Computed values

HSE run on ordered BiSbS1.5Te1.5 (Cm), (010)-oriented surface, film thickness 4.1 Å finished: computed energy gap = 2.14 eV
GGA-PBE run on K6SO5 (P31m) (remark: doubtful) finished: computed energy gap = 1.76 eV
GGA-PBE run on Ag3Ni (P4/mmm), (110)-oriented surface, film thickness 6.0 Å finished: computed energy gap = 0.00 eV
PW91 run on rock-salt SrTe (Fm-3m), (110) surface, 7.1 Å film finished: computed energy gap = 0.99 eV; vs experiment: bulk SrTe (Fm-3m): smallest direct gap = 3.6 eV (optical spectroscopy)
RPBE run on ordered AlAs0.5P0.5 (P-4m2) finished: computed energy gap = 1.35 eV
GGA-PBEsol run on KBiS2 (P4/mmm), (110) surface, 11.8 Å film finished: computed energy gap = 0.17 eV; vs experiment: bulk KBiS2 (R-3m): band gap = 1.55 eV (powder, diffuse reflectance)
r²SCAN run on AuCoSe4 (P21/c), (010)-oriented surface, film thickness 9.0 Å finished: computed energy gap = 0.00 eV
GGA-PBE run on tantalum digermanide (TaGe2), thin (0001)-oriented layer, about 9 Å thick, with silicon in place of the outermost germanium finished: computed energy gap = 0.00 eV
PBE+D3(BJ) run on zinc-blende gallium arsenide, (110)-oriented surface, film thickness 8.0 Å finished: computed energy gap = 0.98 eV; vs experiment: bulk GaAs (zincblende, F-43m): band gap = 1.43 eV
PBEsol0 run on wolframite-type scandium niobate finished: computed energy gap = 5.80 eV; vs experiment: band gap = 4.8 eV (monoclinic wolframite-type, powder, UV-vis diffuse reflectance)
vdW-DF2 run on CrHf3N4 (P4/mmm) finished: computed energy gap = 0.00 eV
HSE06@PBE run on 3C-silicon carbide (F-43m), (110)-oriented surface, H-capped slab of thickness 6.2 Å finished: computed energy gap = 3.44 eV; vs experiment: bulk SiC (β (cubic, diamond-type), F-43m): band gap = 2.2 eV
GGA-PBE run on hawleyite (cadmium sulphide), (110)-oriented surface, film thickness 18.7 Å finished: computed energy gap = 1.33 eV; vs experiment: bulk CdS (zincblende, F-43m): band gap = 2.4 eV (300 K, direct)
GGA-PBEsol run on In3PAsSb (P3m1), (11-20) surface, 4.4 Å film finished: computed energy gap = 1.42 eV
r²SCAN run on delta′-niobium nitride, (10-10)-oriented surface, film thickness 7.5 Å finished: computed energy gap = 0.00 eV; vs experiment: bulk NbN (phase not stated): band gap = 0 eV (a metal, no gap)
HSE06@PBE run on AlGa2P3 (P3m1), (11-20)-oriented surface, film thickness 3.9 Å finished: computed energy gap = 2.70 eV